Calculated properties

PET-OMat-S (machine-learned potential) run on Pb₃SnSe₄ in Cmmm finished: bulk modulus = 44 GPa
vdW-DF-cx run on spinel Sn₃N₄ finished: bulk modulus = 152 GPa [experiment: bulk modulus = 158 GPa (powder, high-pressure X-ray diffraction in argon)]
DFT (LDA) run on rock-salt TiN in Fm3̄m finished: bulk modulus = 321 GPa [experiment: bulk modulus = 277 GPa]
DFT-PBE run on cubic GeTe in Fm3̄m finished: bulk modulus = 48 GPa [experiment: GeTe (R3m): bulk modulus = 36.7 GPa (resonant ultrasound spectroscopy at room temperature)]
DFT-r2SCAN run on fcc Mg finished: bulk modulus = 39 GPa [experiment: Mg (phase not stated): bulk modulus = 36.5 GPa (120 K)]
PET-OMat-S (machine-learned potential) run on TiNbN₂ in P2/m finished: bulk modulus = 270 GPa
SevenNet-l3i5 (machine-learned potential) run on SnGe in F-43m finished: bulk modulus = 55 GPa
DFT-r2SCAN run on L12 ScGa₃, using the ScAl₃ cell parameters finished: bulk modulus = 79 GPa